Crystal; Space group; System; Functional; Remark; Result; observed
GeS2; -; sheet; DFT (PBEsol); -; harmonic mean of the directional hole effective masses 0.665 m_e; -
WTaCN; Cm; -; DFT (PBEsol); -; Fermi-level density of states 0.095 states/eV per atom; -
YGaAl2N4; P-42m; -; DFT (PBEsol); without LO-TO splitting; highest-frequency Γ mode without LO–TO splitting 694 1/cm; -
delta3-MoN; -; -1% uniaxial strain along [0001]; DFT (PBEsol); -; "strain energy 2.094 meV/atom; uniaxial tensile stress (negative in compression) -6.431 GPa"; -
VScTe10; -; sheet, +1.6% biaxial strain in its plane; DFT (PBE); -; magnetic moment per atom 0.1 μB/atom; -
ordered Al1.5Ga0.5O3; R3; at 4 GPa; GW (G₀W₀@PBE); -; theoretical energy gap 7.6 eV; Al1.5Ga0.5O3 (alloy, R-3c): band gap 7.88 eV (film, XPS energy-loss onset)
ordered PbS0.2Se0.8; R3m; -; PET-OMat-S (machine-learned potential); doubtful: it relaxed to a cell whose proportions differ from the given one's by over 8%; volume 39 Å³/atom; -
NbLiSe3; C2/c; -; MS2; doubtful: it includes the strain energy of another functional's geometry; ΔE vs. C2/m order 43.96 meV/atom; -